First-principles data

Task: estimate the DFT-PBEsol result for BaAg4Sn in F-43m.
Answer: longitudinal wave speed c_L in a polycrystal 3.485 km s⁻¹, polycrystalline shear wave velocity 1.724 km s⁻¹ and Θ_D (elastic) 206.4 K

Task: estimate the HSE12s+SOC result for SrPt2SnGe in P4/nmm.
Answer: density of states within about 0.2 eV of the Fermi energy 0.379 states/eV per atom

Q: What does DFT-PBEsol give for HfGeO4 in I41/amd?
A: The V/N is 11.6 Å³ per atom.
When HfGeO4 (I41/a) is measured, the volume is 10.34 Å³/atom (diffraction).

Task: estimate the DFT (r2SCAN) result for InAl2Sb3 in Imm2.
Answer: longest Sb bond length in the first coordination shell 2.837 angstrom

Task: estimate the DFT (r2SCAN) result for Ca2Co3Cd in R-3m (spins 120° order).
Answer: magnetization M 0.00 μB/atom

Task: estimate the DFT (r2SCAN) result for Ca2TiBiO6 in R3.
Answer: computed band gap 0.00 eV

Q: What does DFT (r2SCAN) give for SrAu2GeO4 in I222 (-1% uniaxial strain along [010])?
A: The V/N is 16.3 Å³ per atom.

Task: estimate the DFT (LDA) result for Ar in Fm-3m (at 4 GPa).
Answer: effective mass of electrons 0.44 m0
In experiments on Ar (solid, Fm-3m) at ambient pressure, the electron mass is 0.45 m_e (from Wannier series of CH3I impurity, impurity exciton spectra).

Q: What does DFT (r2SCAN) give for TiWCo5Pt in Pmm2?
A: The formation enthalpy is -0.11 eV/atom.

Q: What does DFT (r2SCAN) give for Nb4W5 in I4/mmm (+2.4% uniaxial strain along [110])?
A: The V/N is 16.8 Å³ per atom.

Q: What does DFT (r2SCAN) give for Fe4Al in I4/m?
A: The magnetization M is 2.05 μB/atom.

Q: What does DFT (r2SCAN) give for MnGe in P213 (-3% uniaxial strain along [001])?
A: The density of states within about 0.2 eV of the Fermi energy is 0.384 states/eV per atom, the spin polarization P close to the Fermi level is -19.57 % and the highest spin moment of any atom is 2.455 μB.
In the lab, unstrained MnGe (B20 cubic, P213) shows an ordered moment of 1.83 μB (for Mn, 10 K, neutron powder diffraction).

Q: What does DFT (r2SCAN) give for FeCu2 in Fmmm (+1.5% biaxial strain in the (001) plane) (remark: not the ground state)?
A: The magnetization M is 0.00 μB/atom.

Q: What does DFT (r2SCAN) give for Pt7Al in Fm-3m?
A: The V/N is 15.1 Å³ per atom.

Q: What does DFT-PBEsol give for Na2NiCrF7 in Imma (-1.5% biaxial strain in the (001) plane)?
A: The highest spin moment of any atom is 2.835 μB, the strain energy is 2.966 meV/atom and the mean in-plane stress σ_∥ (positive = tensile) is -2.153 GPa.

Q: What does MN12-SX give for In3ScO6 in R-3?
A: The computed direct gap E_g,dir is 2.970 eV.